Calculations on Cu2ScGaO4 (P-3m1) with GGA-PBE yield an elastic constant C33 of 391.4 GPa, an elastic constant C44 of 25.72 GPa, a Poisson's ratio (Hill average) of 0.340, a longitudinal speed of sound in a polycrystal of 6.301 km/s, a transverse speed of sound in a polycrystal of 3.106 km/s and an elastic Debye temperature of 449.3 K.
With SevenNet-0 (machine-learned potential), we obtain for C1 N1 Nb1 Ta1 (Pmm2) a lowest optical phonon at the zone centre (negative if imaginary) of 83.10 cm⁻¹.
With PET-OMAD-S (machine-learned potential), we obtain for Ti1 W1 (Cmmm) (biaxially strained by +3% in the (010) plane) (remark: without LO-TO splitting) a highest zone-center phonon frequency of 220 cm-1.
With GGA-PBE, we obtain for Na2CoSiO4 (C2/m) (remark: doubtful: the gap is so narrow that the bands may be inverted) a mean electron effective mass of 3.07 m_e.
With GGA-PBE, we obtain for Fe1 Ni6 Pt1 (Pmm2) (biaxially strained by -1.5% in the (001) plane) a net magnetic moment of 0.87 μB/atom.
With GGA-PBEsol, we obtain for O4 Sn1 Ti1 (C2) a mean electron effective mass of 0.84 m_e.
Calculations on In1 S4 Sb1 (Cmmm) (under 8 GPa) with LAK (remark: doubtful) yield a density of states within about 0.2 eV of the Fermi level of 0.084 states/eV per atom.
Calculations on B1 In1 Sb2 (P3m1) with PET-OMat-S (machine-learned potential) yield a shear modulus (Hill average) of 15.38 GPa, a Young's modulus (Hill average) of 41.47 GPa, an elastic constant C11 of 57.80 GPa, an elastic constant C12 of 24.88 GPa, an elastic constant C13 of 50.53 GPa and an elastic constant C33 of 98.53 GPa.
With GFN1-xTB (tight binding), we obtain for W3ReSe8 (P-6m2) (at 4.5 GPa) a volume of 17.6 Å³/atom.
Calculations on Lu1 O8 Sc1 Ta2 (C2) with MACE-MPA-0 (machine-learned potential) yield a shear modulus (Hill average) of 63.37 GPa and a Young's modulus (Hill average) of 168.1 GPa.
With GGA-PBE, we obtain for C2 Li1 Sc1 (P4/nmm) a density of states within about 0.2 eV of the Fermi level of 0.219 states/eV per atom.
Calculations on In3 P2 Sb1 (Imm2) with MACE-MPA-0 (machine-learned potential) yield a bulk modulus of 56 GPa.
Calculations on ordered Mg0.2Cd0.8Te (Imm2) (biaxially strained by +3.6% in the (010) plane) with MACE-MPA-0 (machine-learned potential) yield a volume of 38.0 Å³/atom.
Calculations on R8 Si (R-3) with PET-OMAD-S (machine-learned potential) (remark: without LO-TO splitting) yield a highest zone-center phonon frequency of 488 cm-1. When Si (diamond cubic, Fd-3m) is measured, the highest zone-centre phonon is 520 cm⁻¹ (single crystal, micro-Raman).
Calculations on HgSnN2 (R3m) (+2.4% uniaxial strain along [11-20]) with revPBE yield a volume of 17.7 Å³/atom.
Calculations on As1 Pd5 Tl1 (P4/mmm) (under uniaxial strain of -2% in the [100] direction) with PET-OMat-S (machine-learned potential) yield an energy relative to the unstrained cell of 1.874 meV/atom and a uniaxial stress, positive in tension of -1.682 GPa.
With MACE-MPA-0 (machine-learned potential), we obtain for Au4 In1 Sb1 (F-43m) a bulk modulus of 84 GPa.
With MACE-MPA-0 (machine-learned potential), we obtain for Al2 In1 Sb3 (Cm) an energy relative to the Cm order with 50% unlike pairs of 8.185 meV/atom.
With RPBE, we obtain for Ag1 Ga1 S1 Se1 (P1) (P1 atomic arrangement with 67% mixed pairs) an energy relative to the I212121 order of -1.201 meV/atom.
With DFT-LDA, we obtain for ordered GeS0.125Se0.625Te0.25 (Pm) (remark: doubtful: it includes the strain energy of another functional's geometry) a formation energy of -0.16 eV/atom.
With optB88-vdW, we obtain for Ti2Cl3I3 (Amm2) (-0.5% uniaxial strain along [100]) a net magnetic moment of 0.00 μB/atom.
With r²SCAN, we obtain for Hf3 N4 Sc1 (Pm-3m) a volume of 11.4 Å³/atom.
Calculations on C4 Si3 Zr1 (Pmm2) with vdW-DF yield a density of states within about 0.2 eV of the Fermi level of 0.141 states/eV per atom.
Calculations on ordered Sc0.875In0.125N (P2/m) (biaxially strained by +3% in the (001) plane) with GGA-PBE yield an energy relative to the unstrained cell of 27.53 meV/atom and a mean in-plane stress, positive in tension of 12.15 GPa.